{"compound": "CoAs2", "space_group": "P21/c", "measured": "volume = 15.42 Å³/atom (diffraction)", "method": "r2SCAN", "cell volume per atom [Å³/atom]": 15.3}